crystal	space group	case	method	remark	volume [Å³/atom]	experiment
BaAlGeH	P3m1	-0.75% uniaxial strain along [0001]	DFT-r2SCAN	-	22	unstrained BaAlGeH (P3m1): volume = 21.32 Å³/atom (300 K, diffraction)
AuCu5Sn6	C2/m	+1.5% uniaxial strain along [100]	DFT-PBE	-	20	-
InN	-	+2% biaxial strain in the (0001) plane	GFN1-xTB (tight binding)	-	18	unstrained InN (P63mc): volume = 15.39 Å³/atom (diffraction)
TaVS5	I4mm	at 3 GPa	DFT-PBEsol	-	29	-
PVO4	Cmmm	-	PET-OMat-S (machine-learned potential)	-	9	PVO4 (Cmcm): volume = 10.65 Å³/atom (diffraction)
perovskite MgGeO3	-	+3% uniaxial strain along [001]	PBE+D3	-	10	unstrained MgGeO3 (C2/c): volume = 10.88 Å³/atom (293 K, diffraction)
2H-CuInO2	-	-	PBEsol+U	-	14	CuInO2 (R-3m): volume = 13.60 Å³/atom (diffraction)
InScZnO4	R3m	+1% uniaxial strain along [11-20]	SevenNet-l3i5 (machine-learned potential)	-	13	-
RuTiO4	Cmmm	-	DFT-PBE	-	11	-
monoclinic CoSb2	P21/c	+3% biaxial strain in the (001) plane	DFT-PBEsol	-	20	-
VNbO4	I-4m2	-	SevenNet-0 (machine-learned potential)	-	13	-
Al2CS	R-3m	-1% uniaxial strain along [1-100]	SevenNet-l3i5 (machine-learned potential)	-	13	-
ordered Sn0.5Si0.5O2	Cmmm	-0.5% biaxial strain in the (001) plane	DFT-PBEsol	-	10	-
Co2GeO4	Fd-3m	-	DFT-PBEsol	-	10	-
W3GeSi5	Imm2	-	PET-MAD-S 1.6 (machine-learned potential)	-	14	-
Ag5InSnSb	Pmm2	+3% biaxial strain in the (001) plane	PET-OMAD-S (machine-learned potential)	-	20	-
ordered InAs0.75P0.25	P-43m	-	DFT-PBEsol	-	27	-
Ta4NiAl11	C222	+2% biaxial strain in the (001) plane	EAM (force field)	doubtful: it relaxed to a cell whose proportions differ from the given one's by over 8%	18	-
ZnTe	F-43m	+0.5% biaxial strain in the (110) plane	WC	-	29	unstrained ZnTe (F-43m): volume = 28.22 Å³/atom (diffraction)
MnP-type NiGe	-	-	DFT-PBE	-	14	volume = 13.40 Å³/atom (diffraction)
α-Li2O	-	+1% biaxial strain in the (111) plane	DFT-PBE	-	9	unstrained Li2O (Fm-3m): volume = 8.23 Å³/atom (diffraction)
HfZrSi2O8	Pmm2	at 7.5 GPa	PET-MAD-S 1.6 (machine-learned potential)	-	10	-
ScNaSn	F-43m	-	DFT-r2SCAN	-	26	-
In4TeSe2S	R3m	-	PBE+D3(BJ)	-	30	-